compound	space group	system	observed	theory	remark	theoretical minimum vertical band gap [eV]
orthorhombic CsNbWO<sub>6</sub>	Imma, no. 74	biaxial ε<sub>∥</sub> = +3%, (100) plane	-	r2SCANh	-	3.944
monoclinic ZrPtS<sub>4</sub>	P2/m, no. 10	uniaxial [010] strain of +2.4%	-	DFT (LDA)	-	0.738
tetragonal Cu<sub>2</sub>CaSiTe<sub>4</sub>	I-42m, no. 121	-	-	RPBE+D3	-	1.292
elpasolite Cs2LiYCl6	Fm-3m	at 3 GPa	Cs2LiYCl6 (Fm-3m) at ambient pressure: band gap = 7.5 eV (estimate from optical spectroscopy)	DFT (LDA)	-	4.602
w-boron nitride	-	uniaxial [11-20] strain of -2.4%	BN (hexagonal (layered), P63/mmc): smallest direct gap = 6.42 eV (film, 300 K, photocurrent excitation spectroscopy)	GW (G0W0@PBE)	-	10.12
TiO2-II	Pbcn	-	TiO2 (anatase, I41/amd): smallest direct gap = 3.98 eV (experiment quoted from earlier work)	DFT-PBE	-	2.621
monoclinic ordered Si<sub>0.5</sub>Ge<sub>0.5</sub>	Cm, no. 8	-	-	DFT-HSE06	-	1.569
Mo2S2SeTe	P3m1	-2% uniaxial strain along [0001]	-	SCAN	-	0.458
wurtzite indium phosphide	-	biaxial ε<sub>∥</sub> = +2%, (0001) plane	InP (P63mc): band gap = 1.42 eV (nanostructure, 300 K, photoluminescence)	HSE03	-	1.226
tetragonal lithium calcium silicate (Li<sub>2</sub>CaSiO<sub>4</sub>)	I-42m, no. 121	at p = 7.5 GPa	-	HSE06@PBE	-	8.241
tetragonal ordered Cd<sub>0.8</sub>Zn<sub>0.2</sub>Se	I-4m2, no. 119	uniaxial [001] strain of -0.8%	-	mBJ	-	1.998
monoclinic Pb<sub>2</sub>ZrGeN<sub>4</sub>	Cm, no. 8	-3% equibiaxial strain in (100), other strain components zero	-	DFT (LDA)	-	2.002
trigonal ZrPCl	P3m1, no. 156	biaxial ε<sub>∥</sub> = +0.8%, (0001) plane	-	PBE+D3(BJ)	-	1.958
tetragonal Cu<sub>2</sub>GaInSe<sub>4</sub>	I-4, no. 82	biaxial ε<sub>∥</sub> = -1.2%, (001) plane	-	PBE0	-	1.671
TlGaZr2O6	Amm2	-	-	HSE06@PBE	-	3.656
wurtzite ZnO	P63mc	+0.5% uniaxial strain along [11-20]	unstrained ZnO (P63mc): band gap = 3.28 eV (powder, 300 K, photoluminescence)	DFT-r2SCAN	-	1.259
hexagonal WMoS<sub>2</sub>Se<sub>2</sub>	P-6m2, no. 187	biaxial ε<sub>∥</sub> = +2.4%, (0001) plane	WMoS2Se2 (alloy, P63/mmc): optical gap = 1.74 eV (nanostructure, UV-Vis absorbance)	PBE+D3(BJ)	-	0.402
triclinic sodium orthostannate (Na<sub>4</sub>SnO<sub>4</sub>)	P-1, no. 2	uniaxial [001] strain of +1%	-	PBE0@PBE	-	4.374
tetragonal Ca<sub>3</sub>HfTiO<sub>7</sub>	I4mm, no. 107	-	-	PBE0	-	4.335
rock salt lead telluride	-	biaxial ε<sub>∥</sub> = -1%, (110) plane	unstrained PbTe (rocksalt, Fm-3m): smallest direct gap = 0.32 eV (300 K)	PBE0@PBE	-	1.613
tetragonal Ti<sub>2</sub>Pt<sub>2</sub>GeSi	P-4m2, no. 115	-	-	DFT (LDA)	-	0.892
monoclinic ordered RuGe<sub>0.5</sub>Si<sub>0.5</sub>	P2<sub>1</sub>, no. 4	uniaxial [010] strain of -1.5%	unstrained RuGe0.5Si0.5 (alloy, P213): band gap = 0.2 eV (electrical transport)	HSE06@PBE	doubtful: the step to a band edge, which was taken from another method's bands, may not hold here	0.292
orthorhombic zirconium germanate (ZrGeO<sub>4</sub>)	Cmmm, no. 65	-	-	DFT-PBE	-	1.298
tetragonal KMgP	P4/nmm, no. 129	biaxial ε<sub>∥</sub> = -4.5%, (110) plane	-	GW (G0W0@PBE)	-	3.160